DFT results

ZrRhGa (space group P-62m, No. 189) / PBEsol / average volume per atom: 16.5 Å3/atom
CuAuSn (space group I4/mmm, No. 139), +3% biaxial strain parallel to (001), zero out-of-plane strain / r²SCAN / density of states within about 0.2 eV of the Fermi energy: 0.311 states/eV per atom / strain energy Es: 18.45 meV/atom / avg. in-plane stress (+ = tension): 5.039 GPa
SiC (space group P3m1, No. 156) / PBEsol / formation energy: -0.27 eV per atom [expt.: SiC (β, cubic, F-43m): formation enthalpy = -65.3 kJ/mol (298 K)]
ZnS (space group P6₃mc, No. 186), -1.2% [11-20] uniaxial strain / PBEsol / orientationally averaged effective hole mass (harmonic average): 0.421 m₀ / strain energy Es: 0.959 meV/atom / axial stress under uniaxial loading (tensile positive): -1.213 GPa [expt.: unstrained ZnS (phase not stated): hole mass = 0.58 m_e (300 K, zincblende and wurtzite not distinguished)]
Te2As2Se (space group R-3m) / MGGAC / computed minimum vertical band gap: 1.051 eV
BaZnAlGa2 (space group Imm2) / PBEsol / Debye temperature from elastic constants: 301.4 K
LaPd₆Pb (space group P4/mmm, No. 123) / PBEsol / C33: 197.1 GPa / C44: 64.01 GPa / Poisson's ratio (Voigt–Reuss–Hill average): 0.338 / longitudinal sound speed in the polycrystalline material: 4.219 km s⁻¹ / polycrystalline shear wave velocity: 2.086 km s⁻¹ / Debye temperature from elastic constants: 270.0 K
V3Co7 (space group C2/m) / r²SCAN / minimum first-shell coordination distance d_min of V: 2.393 Å / longest V bond length in the first coordination shell: 2.720 Å
body-centered cubic V / HSE06 / computed bandgap energy: 0.00 eV [expt.: band gap = 0 eV (a metal, no gap)]
ErTlS₂ (space group R-3m, No. 166) / PBEsol / formation energy: -1.41 eV per atom
MoP (space group P6₃/mmc, No. 194), +2% (0001) biaxial strain / PBEsol / average volume per atom: 14.5 Å3/atom [expt.: unstrained MoP (P-6m2): volume = 14.35 Å³/atom (diffraction)]
MnP-type PdSn / SOGGA / density of states within about 0.2 eV of the Fermi energy: 0.248 states/eV per atom
La₃YAu₄Sn₄ (space group C2/m, No. 12) / BLYP / density of states within about 0.4 eV of the Fermi energy: 0.491 states/eV per atom
PtV₂S₆ (space group C2/m, No. 12), external pressure of 1.5 GPa / rVV10 / density of states within about 0.2 eV of the Fermi energy: 0.194 states/eV per atom
Fe₄Pt₃Pd₂ (space group C2/m, No. 12) / HSE06 / computed bandgap energy: 0.00 eV
WS₂ (space group P-6m2, No. 187), external pressure of 1.5 GPa / GFN1-xTB (tight binding) (remark: doubtful: it relaxed to a cell whose proportions differ from the given one's by over 8%) / orientationally averaged effective hole mass (harmonic average): 0.870 m₀ [expt.: WS2 (single-layer 2H, P63/mmc): hole mass = 0.45 m_e (monolayer, doped, 85 K, ARPES)]